Calculated properties

Compound; Symmetry; System; Method; Remark; Result; expt.
trigonal Al3NPAs; P3m1, #156; -; HSE12; -; volume 17 Å³/atom; -
tetragonal LaRuP; P4/nmm, #129; -; MACE-MPA-0 (machine-learned potential); doubtful: it relaxed to a cell whose proportions differ from the given one's by over 8%; formation energy -1.0 eV/atom; -
LiCa4P3N6; Im-3m; -; DFT-HSE06; -; lowest optical phonon at the zone centre (negative if imaginary) -711.4 cm⁻¹; -
AlB2-type CrB2; -; -; DFT-r2SCAN; -; volume 8 Å³/atom; volume 7.82 Å³/atom (diffraction)
rhombohedral YSc2AlN4; R3m, #160; -; EV93; -; calculated band gap 0.4 eV; -
tetragonal Na5PS; P4/mmm, #123; -; rSCAN; -; calculated smallest direct gap 1.274 eV; -
1T-HfSe2; P-3m1; +1.2% shear strain between [1-100] and [11-20]; mBEEF; -; calculated smallest direct gap 1.702 eV; unstrained HfSe2 (1T, P-3m1): smallest direct gap 2.02 eV (reflectivity)
C40 VSi2; -; -; HISS; -; density of states within about 0.2 eV of the Fermi level 0.330 states/eV per atom; -
chalcopyrite ZnSnAs2; I-42d; -; vdW-DF2; -; volume 29 Å³/atom; volume 25.04 Å³/atom (diffraction)
trigonal Nb4Ti3Mo2; P-3m1, #164; -; DFT-r2SCAN; -; "density 7.672 g/cm³; mean distance to the nearest neighbour 2.710 Å; lattice constant a 4.620 Å; lattice constant c 8.282 Å; mean distance from the Ti site to its first shell of neighbours 2.954 Å"; -
tetragonal TiZnAl2; I4/mmm, #139; -; DFT-PBEsol; -; elastic Debye temperature 522.6 K; -
monoclinic ordered Ba1.5Sr0.5HfSe3S; C2, #5; -; DFT-r2SCAN; -; static dielectric constant 11; -